DFT-PBEsol predicts that the FeTi4(100) surface in I4/m, tetragonal (film 14.1 angstroms in thickness) has a computed band gap of 0.00 eV.
DFT-HSE06 gives the TiZr2N2(001) surface in C2/m, monoclinic (film 11.3 angstroms in thickness) a computed band gap of 0.00 eV.
DFT-HSE06 predicts that the ordered Ta0.5Nb1.5C(010) surface in Pmn21, orthorhombic (film 10.9 angstroms in thickness) has a computed band gap of 0.00 eV.
DFT-PBEsol predicts that Zn2Hg2MgTe5 in R3m, rhombohedral has a computed band gap of 0.24 eV.
DFT (LDA) gives the ordered AlAs0.6Sb0.4(11-20) surface in R3m, rhombohedral (film 4.1 angstroms in thickness) a computed band gap of 1.71 eV.
DFT-PBEsol predicts that the GaIrRuCr(110) surface in F-43m, cubic (film 4.2 angstroms in thickness) (remark: not the ground state) has a computed band gap of 0.00 eV.
DFT-HSE06 gives the ordered InAs0.5Sb0.5(100) surface in P4/nmm, tetragonal (film 5.7 angstroms in thickness) a computed band gap of 0.00 eV. In experiments on InAs0.5Sb0.5 (alloy, zinc blende, F-43m), the band gap is 0.11 eV (film, 5 K, magneto-infrared transmission).
DFT-HSE06 gives Ti4Ru in P-1 a computed band gap of 0.00 eV.